rhombohedral Al3In4PAs6 (R3m) by SevenNet-0 (machine-learned potential) → shear modulus (VRH average) 21.60 GPa, VRH Young's modulus 57.13 GPa, C11 86.65 GPa, C12 41.14 GPa, C13 34.03 GPa, C33 90.39 GPa
AgIn6Bi (P4/mmm) by MACE-MPA-0 (machine-learned potential) (remark: doubtful: it relaxed to a cell whose proportions differ from the given one's by over 8%) → shear modulus (VRH average) 3.86 GPa, VRH Young's modulus 11.19 GPa, C11 36.99 GPa, C12 34.46 GPa, C13 34.24 GPa, C33 42.88 GPa
polar orthorhombic hafnium oxide (Pca21) by PBEsol → shear modulus (VRH average) 118.8 GPa, VRH Young's modulus 304.2 GPa, Poisson's ratio (Voigt–Reuss–Hill average) 0.280, polycrystalline longitudinal elastic wave velocity v_l 6.028 km s⁻¹, v_t (polycrystal) 3.332 km s⁻¹; vs experimental value: HfO2 (P21/c): shear modulus 109.2 GPa (powder, sonic resonance at room temperature); HfO2 (monoclinic, P21/c): Young's modulus 240 GPa (298 K); HfO2 (phase not stated): Poisson's ratio 0.2
hexagonal boron triiodide (P63/m), at a pressure of 8 GPa by PET-OMat-S+D3(BJ) (machine-learned potential) → shear modulus (VRH average) 12.53 GPa, VRH Young's modulus 34.53 GPa, C11 92.65 GPa, C12 35.74 GPa, C13 26.45 GPa, C33 69.11 GPa
orthorhombic lutetium monogermanide (Cmcm), in the YGe lattice by PET-MAD-S 1.6 (machine-learned potential) → shear modulus (VRH average) 41.56 GPa, VRH Young's modulus 100.5 GPa, Poisson's ratio (Voigt–Reuss–Hill average) 0.209, polycrystalline longitudinal elastic wave velocity v_l 3.545 km s⁻¹, v_t (polycrystal) 2.150 km s⁻¹, θ_D from the mean sound velocity 249.2 K
orthorhombic BeMgCd4Se4Te2 (Pmm2), at a pressure of 3 GPa by PBEsol → shear modulus (VRH average) 14.81 GPa, VRH Young's modulus 41.19 GPa, Poisson's ratio (Voigt–Reuss–Hill average) 0.391, polycrystalline longitudinal elastic wave velocity v_l 3.857 km s⁻¹, v_t (polycrystal) 1.632 km s⁻¹
hexagonal Zn4Mg6Sr (P-6m2) by MACE-MPA-0 (machine-learned potential) → shear modulus (VRH average) 20.93 GPa, VRH Young's modulus 53.14 GPa, C11 59.70 GPa, C12 26.90 GPa, C13 25.75 GPa, C33 70.25 GPa
cubic AlCu2Ti (Pm-3m) by SevenNet-l3i5 (machine-learned potential) → shear modulus (VRH average) 22.97 GPa, VRH Young's modulus 64.75 GPa, Γ-point frequency of the computational cell's topmost phonon branch 304.4 cm⁻¹, relative energy vs. Fm-3m ordering 82.25 meV per atom, Poisson's ratio (Voigt–Reuss–Hill average) 0.409
orthorhombic NiPt3Co2Fe6 (Amm2) by SevenNet-l3i5 (machine-learned potential) → shear modulus (VRH average) 61.28 GPa, VRH Young's modulus 166.4 GPa, Poisson's ratio (Voigt–Reuss–Hill average) 0.358, polycrystalline longitudinal elastic wave velocity v_l 4.809 km s⁻¹, v_t (polycrystal) 2.264 km s⁻¹, θ_D from the mean sound velocity 325.2 K
cubic SnSr3S (Pm-3m) by AM05 → shear modulus (VRH average) 23.63 GPa, VRH Young's modulus 57.33 GPa, C11 86.13 GPa, C12 6.90 GPa, C44 16.49 GPa, Poisson's ratio (Voigt–Reuss–Hill average) 0.213
cubic CsAsCl6 (F-43m), in the CsVCl6 lattice by PBEsol → shear modulus (VRH average) 2.72 GPa, VRH Young's modulus 7.28 GPa, C11 9.56 GPa, C12 6.65 GPa, C44 4.11 GPa
Ag3InSb2 (Cmcm) by PET-OMAD-S (machine-learned potential) → shear modulus (VRH average) 13.82 GPa, VRH Young's modulus 38.87 GPa, Poisson's ratio (Voigt–Reuss–Hill average) 0.406, polycrystalline longitudinal elastic wave velocity v_l 3.241 km s⁻¹, v_t (polycrystal) 1.288 km s⁻¹, θ_D from the mean sound velocity 153.6 K